First-principles data

Al2TeSe [R3m] was studied in PET-OMAD-S+D3(BJ) (machine-learned potential), where its volume equals 25.9 Å3/atom.
Within MACE-MPA-0 (machine-learned potential), AgO [I41/a] (remark: doubtful: it relaxed to a cell whose proportions differ from the given one's by over 8%) is found to have a volume of 13.5 Å3/atom. In experiments on it, the volume is 13.31 Å³/atom (diffraction).
Within SevenNet-0 (machine-learned potential), the tantalum gold antimonide Ta₆AuSb [Pm-3] is found to have a volume of 18.5 Å3/atom.
the lead tin sulfide PbSnS₂ [Amm2] was studied in DFT (PBEsol), where its volume equals 24.0 Å3/atom.
AlIn2GaAsP3 [Cm] was studied in DFT-LDA, where its volume equals 22.8 Å3/atom.
FeSi-type RuSi [P2₁3] was studied in DFT (PBE), where its volume equals 13.3 Å3/atom.
Within DFT (PBE), the aluminum arsenide AlAs is found to have a volume of 23.6 Å3/atom. In the lab, AlAs (F-43m) shows a volume of 22.67 Å³/atom (diffraction).
ordered Mg₀.₅Cd₀.₅Te [P3m1] was studied in DFT (PBEsol), where its volume equals 33.8 Å3/atom.
Ta2NbN5 [Cmc21] was studied in DFT (PBEsol), where its volume equals 12.7 Å3/atom.
Within r2SCAN+D3(BJ), vulcanite CuTe [Pmmn] is found to have a volume of 22.5 Å3/atom. As measured, it has a volume of 21.37 Å³/atom (diffraction).
HfPdSi [Pnma] was studied in PET-OMat-S+D3(BJ) (machine-learned potential), where its volume equals 15.7 Å3/atom. Experimentally, HfPdSi (Pnma) has a volume of 16.05 Å³/atom (diffraction).
TaTiZnSi [Fmmm] was studied in AM05, where its volume equals 14.7 Å3/atom.
Within PBE+D3(BJ), the molybdenum rhenium sulfide Mo₂ReS₆ [Cm] is found to have a volume of 17.0 Å3/atom.
Within DFT-LDA, Ni [Im-3m] (remark: doubtful) is found to have a volume of 10.1 Å3/atom. Experiment gives Ni (Fm-3m) a volume of 10.94 Å³/atom (293 K, diffraction).
Within MACE-MPA-0 (machine-learned potential), MgGe₂O₅ [P-1] is found to have a volume of 10.5 Å3/atom.
Pt [Cmcm] was studied in SevenNet-0 (machine-learned potential), where its volume equals 15.7 Å3/atom. As measured, Pt (Fm-3m) has a volume of 15.09 Å³/atom (diffraction).